DFT results

According to SevenNet-l3i5 (machine-learned potential), tetragonal Ru2Si3 in #116 (biaxially strained by +1.5% in the (001) plane) has an energy relative to the unstrained cell of 5.908 meV/atom and a mean in-plane stress, positive in tension of 4.550 GPa.
According to WC, Sr2HfGeO6 in Fm-3m has a calculated smallest direct gap of 4.053 eV.
According to PBEsol, LiInO2 in I41/amd (-1.5% biaxial strain in the (001) plane) has a volume of 10.9 Å³/atom.
Measurements on GeSb4Te7 (amorphous) find an optical gap of 0.5 eV (film, optical transmission). At the HSE06@PBE level, hexagonal GeSb4Te7 in #164 (remark: doubtful: the step to a band edge, which was taken from another method's bands, may not hold here) shows a calculated band gap of 0.26 eV.
At the PBE level, orthorhombic HfSnSe4 in #65 shows a volume of 27.9 Å³/atom.
At the SevenNet-0 (machine-learned potential) level, monoclinic TaNb2C3 in #12 (C2/m ordering, 39% unlike pairs) shows a volume of 11.4 Å³/atom.
According to r2SCAN, trigonal CsW3Cl9 in #147 (biaxially strained by -0.8% in the (0001) plane) has a calculated band gap of 0.00 eV.
At the PBE level, AgCu2Al in F-43m shows a formation energy of -0.06 eV/atom.
According to revPBE+D3(BJ), tetragonal SrAl4 in #139 ([001] axis strained uniaxially by -3%) has a volume of 20.8 Å³/atom.
According to PET-OMAD-S (machine-learned potential), Li2TaAsO6 in R-3 has an elastic constant C44 of 130.7 GPa, a Poisson's ratio (Hill average) of 0.232, a longitudinal speed of sound in a polycrystal of 6.998 km/s, a transverse speed of sound in a polycrystal of 4.136 km/s and an elastic Debye temperature of 639.4 K.
When unstrained NaYbS2 (R-3m) is measured, the band gap is 2.7 eV (optical absorption). According to PBEsol, NaYbS2 in R-3m (+2% uniaxial strain along [0001], other dimensions held) (remark: 4f levels left out) has a calculated band gap of 2.19 eV.
At the r2SCAN+D3(BJ) level, trigonal Na2CuBr3 in #164 (remark: doubtful: it includes the strain energy of another functional's geometry) shows a formation energy of -1.39 eV/atom.